Computed values

Calculations on YSeCl (space group Pmmn) (gap: HSE06, wavelength: 589, thickness: 500) with r²SCAN+D4 with independent particles and HSE06's gap, at long wavelengths yield an independent-particle refractive index in the long-wavelength limit of 2.15 and a long-wavelength birefringence in the independent-particle approximation of 0.240.
Calculations on KTaMoO6 (space group R3m, no. 160) (gap: G0W0, wavelength: 285, thickness: 500) with r²SCAN with independent particles and G0W0's gap, at long wavelengths yield an independent-particle refractive index in the long-wavelength limit of 2.31 and a long-wavelength birefringence in the independent-particle approximation of 0.084.
With r²SCAN with independent particles and r²SCAN's gap, at long wavelengths, we obtain for Zr2N2S (space group P-3m1) (gap: own, wavelength: 589, thickness: 500) an independent-particle refractive index in the long-wavelength limit of 2.95 and a long-wavelength birefringence in the independent-particle approximation of 0.031.
With r²SCAN with independent particles and HSE06's gap, at long wavelengths, we obtain for Ca2(O2)F2 (space group P-3m1, no. 164) (gap: HSE06, wavelength: 589, thickness: 500) an independent-particle refractive index in the long-wavelength limit of 1.57 and a long-wavelength birefringence in the independent-particle approximation of 0.073.
Calculations on WS2 (space group R-3m, no. 166) (gap: HSE06, wavelength: 589, thickness: 500) with r²SCAN+D4 with independent particles and HSE06's gap, at long wavelengths yield an independent-particle refractive index in the long-wavelength limit of 3.20 and a long-wavelength birefringence in the independent-particle approximation of 0.731. As measured, WS2 (P63/mmc) has a size of the birefringence of 1.31 (roughly, optically negative, for light of 1,550 nm, by spectroscopic ellipsometry, on exfoliated multilayer flakes). As measured, WS2 (layered, uniaxial, P63/mmc) has a refractive index of 2.44 (at 1550 nm, along c, spectroscopic ellipsometry).
Calculations on K2NbO3(OH) (space group Cm) (gap: HSE06, wavelength: 589, thickness: 500) with r²SCAN with independent particles and HSE06's gap, at long wavelengths yield an independent-particle refractive index in the long-wavelength limit of 1.89 and a long-wavelength birefringence in the independent-particle approximation of 0.068.
With r²SCAN+rVV10 with independent particles and HSE06's gap, at long wavelengths, we obtain for Au2BrCl (space group Pmma) (gap: HSE06, wavelength: 589, thickness: 500) an independent-particle refractive index in the long-wavelength limit of 2.35 and a long-wavelength birefringence in the independent-particle approximation of 0.171.
Calculations on InOCl (space group Pmmn, no. 59) (gap: own, wavelength: 2000, thickness: 500) with r²SCAN+rVV10 with independent particles and r²SCAN+rVV10's gap, at long wavelengths yield an independent-particle refractive index in the long-wavelength limit of 1.92 and a long-wavelength birefringence in the independent-particle approximation of 0.109.
Calculations on Ba2Mg3GeSb2 (space group P63/mmc, no. 194) (gap: HSE06, wavelength: 589, thickness: 50) with r²SCAN with independent particles and HSE06's gap, at long wavelengths yield an independent-particle refractive index in the long-wavelength limit of 3.41 and a long-wavelength birefringence in the independent-particle approximation of 0.139.
With r²SCAN+rVV10 with independent particles and HSE06's gap, at long wavelengths, we obtain for CsBr2Cl (space group P2/m, no. 10) (gap: HSE06, wavelength: 589, thickness: 500) an independent-particle refractive index in the long-wavelength limit of 2.05 and a long-wavelength birefringence in the independent-particle approximation of 0.724.
With r²SCAN with independent particles and HSE06's gap, at long wavelengths, we obtain for BaHfS3 (space group P63mc, no. 186) (gap: HSE06, wavelength: 589, thickness: 500) an independent-particle refractive index in the long-wavelength limit of 2.68 and a long-wavelength birefringence in the independent-particle approximation of 0.210.
With r²SCAN with independent particles and HSE06's gap, at long wavelengths, we obtain for SbPSe3 (space group P3, no. 143) (gap: HSE06, wavelength: 589, thickness: 50) an independent-particle refractive index in the long-wavelength limit of 3.53 and a long-wavelength birefringence in the independent-particle approximation of 0.237.
With r²SCAN with independent particles and HSE06's gap, at long wavelengths, we obtain for NbReO6 (space group I4mm, no. 107) (gap: HSE06, wavelength: 589, thickness: 500) an independent-particle refractive index in the long-wavelength limit of 2.49 and a long-wavelength birefringence in the independent-particle approximation of 0.307.
With r²SCAN with independent particles and HSE06's gap, at long wavelengths, we obtain for CdSnP2 chalcopyrite (gap: HSE06, wavelength: 589, thickness: 500) an independent-particle refractive index in the long-wavelength limit of 3.16 and a long-wavelength birefringence in the independent-particle approximation of 0.020. Measurements on it find a refractive index of 3.1 (chalcopyrite, at 1600 nm).
With r²SCAN with independent particles and HSE06's gap, at long wavelengths, we obtain for NaMg4AlP4 (space group C2/m, no. 12) (gap: HSE06, wavelength: 450, thickness: 500) an independent-particle refractive index in the long-wavelength limit of 2.77 and a long-wavelength birefringence in the independent-particle approximation of 0.035.
With r²SCAN with independent particles and G0W0's gap, at long wavelengths, we obtain for ScSBr (space group Pmmn, no. 59) (gap: G0W0, wavelength: 589, thickness: 500) an independent-particle refractive index in the long-wavelength limit of 2.12 and a long-wavelength birefringence in the independent-particle approximation of 0.126.
With r²SCAN with independent particles and HSE06's gap, at long wavelengths, we obtain for Ca3Ga4MoO12 (space group Ia-3) (gap: HSE06, wavelength: 589, thickness: 500) an independent-particle refractive index in the long-wavelength limit of 2.06 and a long-wavelength birefringence in the independent-particle approximation of 0.000.
With r²SCAN with independent particles and HSE06's gap, at long wavelengths, we obtain for Cs2NaGaP2 (space group Ibam) (gap: HSE06, wavelength: 589, thickness: 500) an independent-particle refractive index in the long-wavelength limit of 2.54 and a long-wavelength birefringence in the independent-particle approximation of 0.163.
Calculations on LiZnAs (space group P63mc, no. 186) (gap: HSE06, wavelength: 1550, thickness: 500) with r²SCAN with independent particles and HSE06's gap, at long wavelengths yield an independent-particle refractive index in the long-wavelength limit of 3.31 and a long-wavelength birefringence in the independent-particle approximation of 0.120.
With r²SCAN with independent particles and r²SCAN's gap, at long wavelengths, we obtain for LiBa2Fe2N3 (space group C2/c, no. 15) (gap: own, wavelength: 589, thickness: 500) an independent-particle refractive index in the long-wavelength limit of 3.20 and a long-wavelength birefringence in the independent-particle approximation of 0.723.
With r²SCAN+rVV10 with independent particles and r²SCAN+rVV10's gap, at long wavelengths, we obtain for CsBiHgSe3 (space group Cmcm, no. 63) (gap: own, wavelength: 2000, thickness: 500) an independent-particle refractive index in the long-wavelength limit of 3.07 and a long-wavelength birefringence in the independent-particle approximation of 0.546.
Calculations on TiOBr2 (space group Imm2, no. 44) (gap: HSE06, wavelength: 589, thickness: 500) with r²SCAN with independent particles and HSE06's gap, at long wavelengths yield an independent-particle refractive index in the long-wavelength limit of 2.18 and a long-wavelength birefringence in the independent-particle approximation of 0.156.
With r²SCAN+rVV10 with independent particles and HSE06's gap, at long wavelengths, we obtain for GaTeCl (space group Pnnm, no. 58) (gap: HSE06, wavelength: 589, thickness: 500) an independent-particle refractive index in the long-wavelength limit of 2.43 and a long-wavelength birefringence in the independent-particle approximation of 0.264.
With r²SCAN+rVV10 with independent particles and G0W0's gap, at long wavelengths, we obtain for KBa3SnSb (space group Pmc21, no. 26) (gap: G0W0, wavelength: 1064, thickness: 500) an independent-particle refractive index in the long-wavelength limit of 3.27 and a long-wavelength birefringence in the independent-particle approximation of 0.150.